DFT results

Q: What does DFT-PBE give for Bi_Ge in PtGe₂ (Pnnm) (1 of 16 replaced)?
A: The DOS within ~0.4 eV of EF is 0.342 states/eV per atom.

Task: estimate the PBE0 result for Sb2Se2S (Pnma).
Answer: calculated bandgap 2.06 eV
Experiment gives Sb2Se2S (alloy, Pnma) a band gap of 1.25 eV (nanostructure, optical absorption).

Q: What does PET-OMat-S (machine-learned potential) give for neutral Va_Cl in BiSeCl (Pnma) (vs. pure elements, 24 atoms/cell)?
A: The defect formation enthalpy ΔHf is 2.37 eV.

Q: What does DFT (LDA) give for Ta₂Mo₂S₅Se₃ (Pm) (remark: doubtful)?
A: The DOS within ~0.4 eV of EF is 0.445 states/eV per atom.

Task: estimate the DFT-PBE result for the (11-20) surface of ferroelectric LiNbO3 (R3c) (10.4 Å film).
Answer: surface energy γ 0.91 J/m²

Q: What does rev-vdW-DF2 give for an ultrathin sheet of MoSeTe (Cm) (1 ML)?
A: The formation energy is -0.34 eV/atom.

Q: What does r2SCAN+D3(BJ) give for In₂GaAlN₄ (P3m1) (remark: doubtful: it includes the strain energy of another functional's geometry)?
A: The formation energy is -0.55 eV/atom.

Task: estimate the DFT (LDA) result for AlBAs₂ (R3m).
Answer: calculated bandgap 0.46 eV

Task: estimate the PBE+D3(BJ) result for neutral Se_Sn in SnPt₂Se₆ (R3̄) (36-atom simulation cell).
Answer: average nearest-neighbor outward relaxation at the defect site -0.043 Å and max. displacement of host atoms 0.048 Å

Q: What does DFT-PBE give for a ZnSnO₃(001) slab (C2/m) (thickness t = 5.9 Å)?
A: The valence band maximum below the vacuum level is 7.58 eV.

Task: estimate the DFT-PBEsol result for a PtNiSi₂(110) slab (P4mm) (thickness t = 9.2 Å).
Answer: surface energy γ 0.93 J/m²

Q: What does DFT-PBEsol give for a Co₂PtSi₆(101̄0) slab (P3̄m1) (thickness t = 9.9 Å) (remark: doubtful)?
A: The DOS within ~0.2 eV of EF is 0.421 states/eV per atom.